First-principles data

RbCd$_{4}$P$_{2}$As [No. 166] | MACE-MPA-0 (machine-learned potential) | elastic constant C44 14.16 GPa | Poisson's ratio (Hill average) 0.306 | longitudinal speed of sound in a polycrystal 3.353 km/s | transverse speed of sound in a polycrystal 1.773 km/s | elastic Debye temperature 197.4 K
Al4PtNi [P2/m] | DFT-LDA | density of states within about 0.4 eV of the Fermi level 0.347 states/eV per atom
AgCuHgSnTe$_{4}$ [No. 82] | r2SCAN meta-GGA | volume 32.0 Å³/atom
ScTiAg$_{4}$Al$_{2}$ intermetallic [No. 123] | SOGGA11 | density of states within about 0.2 eV of the Fermi level 0.367 states/eV per atom
W$_{2}$CoRu$_{5}$ intermetallic [No. 139] | HSE06 hybrid DFT | density of states within about 0.4 eV of the Fermi level 0.616 states/eV per atom | shear modulus (Hill average) 183.5 GPa | Young's modulus (Hill average) 467.5 GPa | elastic constant C11 633.4 GPa | elastic constant C12 121.2 GPa | elastic constant C13 274.4 GPa
In3Ga2AsSb4 [R3m], on the lattice of In3Al2AsSb4 | PET-MAD-S 1.6 (machine-learned potential) (remark: without LO-TO splitting) | highest zone-center phonon 243 cm-1
MgTi$_{2}$Pd$_{3}$ intermetallic [No. 123] | PET-OMat-S (machine-learned potential) | lowest optical phonon at the zone centre (negative if imaginary) 73.46 cm⁻¹
ZnSe [R3m], +2% biaxial strain in the (0001) plane, other dimensions held | HSE06 hybrid DFT (remark: without LO-TO splitting) | highest zone-center phonon 227 cm-1 [observed: unstrained ZnSe (zinc blende, F-43m): highest zone-centre phonon = 205 cm⁻¹ (powder, 300 K, Raman scattering)]